DFT results

DFT-r2SCAN gives Zn2SrGe2 in P-3m1 (at the lattice parameters of SrSn2Ge2) a ρλ product along [001] of 23.54 10⁻¹⁶ Ω m².
DFT-HSE06 gives NaAlSnO4 in I-4 a calculated energy gap of 4.66 eV.
DFT-PBEsol gives YZrCu2Ge2 in P-6m2 (remark: without LO-TO splitting) a maximum zone-center phonon frequency (no LO-TO splitting) of 257 cm⁻¹.
AM05 gives Ir3Hf2Mg in P4/mmm an electronic DOS in a window of about ±0.2 eV centered on the Fermi energy of 0.461 states/eV per atom.
DFT-PBEsol predicts that YLa3Se8 in Cm has a relative permittivity εr (electronic contribution, averaged over directions) of 10.06 and a directionally averaged long-wavelength refractive index of 3.172.
DFT-HSE06 predicts that Au2GaSb in R3m has a heat of formation of -0.06 eV per atom.
DFT-PBEsol gives CuAg7 in Fm-3m a heat of formation of 0.05 eV per atom.
DFT-r2SCAN predicts that Fr2Na3Br2Cl3 in Cm (remark: doubtful) has a directionally averaged hole effective mass (harmonic mean) of 3.994 m_e.
DFT-PBEsol predicts that NbLiK2O4 in I-4 has a volume per atom of 16.2 Å3/atom.
DFT-PBEsol gives ZnPt3CaSr in R3m (+0.75% [1-100] uniaxial strain) a lowest q = 0 optical phonon frequency ν_opt (minus sign if imaginary) of 75.69 cm⁻¹.
optB88-vdW gives Ru2SrO6 in P-31m (under biaxial strain of +1.6% in the (10-10) plane) (remark: without LO-TO splitting) a maximum zone-center phonon frequency (no LO-TO splitting) of 627 cm⁻¹. Experiment gives unstrained Ru2SrO6 (layered hexagonal, Ru honeycomb, P-31m) a highest zone-centre phonon of 632.5 cm⁻¹ (powder, 300 K, polarized Raman).
DFT-PBEsol gives Zn3Cu3Mg2 in Amm2 a volume per atom of 14.1 Å3/atom.
rVV10 predicts that TiHfS2Se2 in P2/m has a maximum zone-centre phonon frequency ω_max of the modelled cell of 310.3 cm⁻¹.
MACE-MPA-0 (machine-learned potential) gives Fe7MnN2 in I4/mmm a heat of formation of -0.07 eV per atom.
DFT-PBEsol predicts that IrCsTe2 in R-3m has a directionally averaged hole effective mass (harmonic mean) of 0.765 m_e, a modulus of rigidity (Hill average) of 27.62 GPa, a modulus of elasticity (Hill average) of 69.92 GPa, an elastic constant C11 of 116.3 GPa and an elastic constant C12 of 35.52 GPa.
DFT-PBEsol gives InAl3Ba2Se4Te4 in Pm a relative permittivity εr (electronic contribution, averaged over directions) of 6.732 and a directionally averaged long-wavelength refractive index of 2.595.